Computed values

Calculations on hexagonal Lu5Ge3 in No. 193 with r2SCANh yield a cell volume per atom of 23 Å³ per atom. With r2SCAN0, we obtain for cubic Sn3Ce in No. 221 a cell volume per atom of 27 Å³ per atom. In the lab, it shows a volume of 26.14 Å³/atom (diffraction). Calculations on monoclinic KOH in No. 14 with r2SCAN+rVV10 yield a binding energy per atom relative to free atoms of 3.52 eV/atom. Experiment gives KOH (P21/m) a cohesive energy of 980.82 kJ/mol (enthalpy of atomisation at 298.15 K). Calculations on Heusler Pd2ZrAl in Fm-3m (on the r2SCAN structure) with RPA yield a binding energy per atom relative to free atoms of 4.91 eV/atom. Calculations on rutile SnO2 in P42/mnm with r2SCAN+rVV10 yield a maximum phonon frequency at Γ with the non-analytical term correction of 772 cm⁻¹. Calculations on tetragonal VYO4 in No. 141 (on the r2SCAN structure) with r2SCAN with independent particles and r2SCAN's gap yield a high-frequency dielectric constant of 4.56. Calculations on rocksalt LiCl with r2SCAN+D4 yield a cell volume per atom of 16 Å³ per atom. Experimentally, it has a volume of 17.00 Å³/atom (diffraction). With SCAN, we obtain for cubic V4GaS8 in No. 216 a net spin moment of 0.4 μB per atom. When it is measured, the saturation moment per atom is 0.062 μB. Calculations on spinel Ga2ZnO4 in No. 227 with r2SCAN+D3 yield a high-frequency dielectric constant of 3.83. When it is measured, the electronic permittivity is 3.78 (single crystal, infrared ellipsometry). With DFT (r2SCAN), we obtain for phenakite-type MoLi2O4 a high-frequency dielectric constant of 2.78. With DFT (PBEsol), we obtain for stibiocolumbite (NbSbO4) a static dielectric constant ε0 of 68. With PBE+D3, we obtain for SnZr2C MAX phase in No. 194 an isotropic modulus of rigidity of 88.0 GPa, an isotropic Young's modulus of 218 GPa, an effective isotropic Poisson ratio of 0.239, an elastic stiffness c11 of 243 GPa, an elastic stiffness c12 of 66.3 GPa and an elastic stiffness c13 of 98.3 GPa. Experimentally, it has a Young's modulus of 178 GPa. With an optimally tuned hybrid with spin-orbit coupling, we obtain for tetragonal LaOCl (on the r2SCAN structure) a calculated energy gap of 6.3 eV. With DFT (PBE), we obtain for tetragonal Cd3As2 in No. 142 a unit-cell parameter a of 12.873 angstrom and a lattice constant c of 25.946 angstrom. Measurements on Cd3As2 (I41/acd) find a = 12.633, c = 25.427 Å (100 K, diffraction). Calculations on cubic LiH in No. 225 with HSEsol (remark: of the electrons alone, at long wavelengths) yield an optical index n of 2.03 and an optical birefringence of 0.000. Experiment gives LiH (Fm-3m) a refractive index of 1.9847 (at 589.2 nm, 298 K, prism refraction). Calculations on KEuPSe4 in P21/m (on the r2SCAN+rVV10 structure) with PBE0 yield a calculated energy gap of 2.3 eV. In the lab, KEuPSe4 (P21/m) shows a band gap of 1.88 eV. Calculations on orthorhombic CrAs in No. 62 with optB86b-vdW yield a Cr spin moment of 2.03 μB and an As spin moment of 0.01 μB. In the lab, it shows an ordered moment of 1.67 μB (MnP type, for Cr, double helix). Calculations on monoclinic EuPO4 in No. 14 with BEEF-vdW yield a cell volume per atom of 13 Å³ per atom. When EuPO4 (P21/c) is measured, the volume is 11.57 Å³/atom (diffraction). With LAK, we obtain for berthierite (FeSb2S4) a Fe spin moment of 3.52 μB. With G₀W₀@HSE06, we obtain for monoclinic AuTeI in No. 14 (on the r2SCAN+rVV10 structure) a calculated smallest direct band-gap energy Eg,dir of 1.72 eV. In the lab, it shows an optical gap of 0.9 eV (approximate value, spectral reflectance). With HSE06+D3, we obtain for sursassite Mn2Al3Si3O14H3 (remark: D3 may have made this false) a calculated energy gap of 5.2 eV. Calculations on cubic perovskite TiCaO3 with BLYP yield an E_form of -3.2 eV/atom. When TiCaO3 (Pnma) is measured, the formation enthalpy is -1660.6 kJ/mol (298 K). With PBE0, we obtain for gamma-CuI a static dielectric constant ε0 of 7. Experiment gives it a static permittivity of 6.5 (experimental value quoted from Hanson et al.). Calculations on A-type Pr2O3 in P-3m1 with optB86b-vdW yield a cell volume per atom of 16 Å³ per atom. In the lab, Pr2O3 (P321) shows a volume of 15.40 Å³/atom (diffraction). With HSEsol, we obtain for C40 VSi2 an E_form of -0.6 eV/atom. Measurements on it find a formation enthalpy of -30 kcal/mol (298 K). With PET-MAD (a learned potential that was trained on r2SCAN), at its own relaxed structure and not DFT's, we obtain for orthorhombic SrO2H2 in No. 62 an E_form of -2.0 eV/atom. As measured, it has a formation enthalpy of -959 kJ/mol (298 K). Calculations on rocksalt NaCl (on the r2SCAN structure) with DD-r2SCANH yield a calculated energy gap of 8.9 eV. When it is measured, the band gap is 8.61 eV (NaCl structure). With r2SCAN+rVV10, we obtain for NaB15 in Imma a unit-cell parameter a of 5.831 angstrom, a b-axis lattice constant of 10.255 angstrom and a lattice constant c of 8.417 angstrom. In the lab, it shows a = 5.847, b = 10.298, c = 8.415 Å (diffraction, on the paper's own axes). With DFT (PBEsol), we obtain for pyrochlore Y2Ti2O7 in Fd-3m an E_form of -3.4 eV/atom. Experiment gives it a formation enthalpy of -3874 kJ/mol (298 K). With r2SCAN0, we obtain for antifluorite Mg2Si an isotropic modulus of rigidity of 53.4 GPa, an isotropic Young's modulus of 124 GPa, an effective isotropic Poisson ratio of 0.157, an elastic stiffness c11 of 134 GPa, an elastic stiffness c12 of 23.4 GPa and an elastic stiffness c13 of 23.4 GPa. In the lab, it shows a shear modulus of 47.6 GPa (single crystal, isotropic average of measured single-crystal elastic constants), a Young's modulus of 120 GPa (antifluorite), a Poisson's ratio of 0.18, a C11 of 121 GPa and a C12 of 22 GPa (300 K). With r2SCAN0, we obtain for CsCl-type RhHf a unit-cell parameter a of 3.266 angstrom. Experiment gives it a = 3.227 Å (CsCl type, X-ray diffraction). Calculations on L12 Pd3Fe with DFT (PBEsol) yield a cell volume per atom of 14 Å³ per atom.